HISS run on CoAl₆Ge₂ (P31m), neutral Al_Ge defect, periodic cell with 27 atoms finished: density of states within about 0.4 eV of the Fermi level = 0.180 states/eV per atom
r2SCAN+rVV10 run on La4Ni6Pt2SiGe7 (I-42m) finished: density of states within about 0.4 eV of the Fermi level = 0.565 states/eV per atom, energy of mixing from La2Ni3PtGe4 and La2Ni3PtSi4 in the P-4m2 structure = 2.698 meV/atom
r2SCAN run on Pt2Te3 (C2/m), Mg substituting for Pt (next to 3 Pt and 3 Te), 1 in 12 finished: density of states within about 0.4 eV of the Fermi level = 0.342 states/eV per atom
HSE06 run on Ta₂WMo₈(001) (C2/m), film thickness 20.5 Å finished: work function = 3.63 eV
r2SCAN run on In3GaS6 (P1) (remark: doubtful: the cell and its end members may not have kept one structure) finished: energy of mixing from Ga2S3 and In2S3 in the Cc structure = 13.1 meV/atom
MACE-MPA-0 (machine-learned potential) run on ordered Mg₀.₅Zn₀.₅S (P-4m2), neutral Heᵢ defect, +1.5% biaxial (001) strain, 32-atom supercell, elemental reference states finished: formation energy = 0.32 eV
SevenNet-l3i5 (machine-learned potential) run on Sc₂IrAg (P4/mmm), In_Ir defect, 1-in-8 replacement finished: substitution energy = 1.18 eV
PET-MAD-S 1.6 (machine-learned potential) run on SrMgZnGe₂(100) (I-4m2), film thickness 8.8 Å finished: surface energy = 0.97 J/m2
PBEsol run on ScNi2Zn (P4/mmm), (110) surface, 6.6 Å film finished: work function = 4.19 eV
LDA run on ordered Sn₀.₂₅Si₀.₂₅Ge₀.₅ (Pmc2₁), neutral Si_Ge defect (site 2 of 2), periodic cell with 32 atoms finished: calculated gap between filled and empty levels = 0.053 eV
PBEsol+D3(BJ) run on rock salt GaN finished: volume = 9.4 Å³/atom; vs measured: GaN (P63mc): volume 11.52 Å³/atom (diffraction)
PBEsol run on Mg₂ZnS₂Se (Cmc2₁) finished: formation energy = -1.15 eV/atom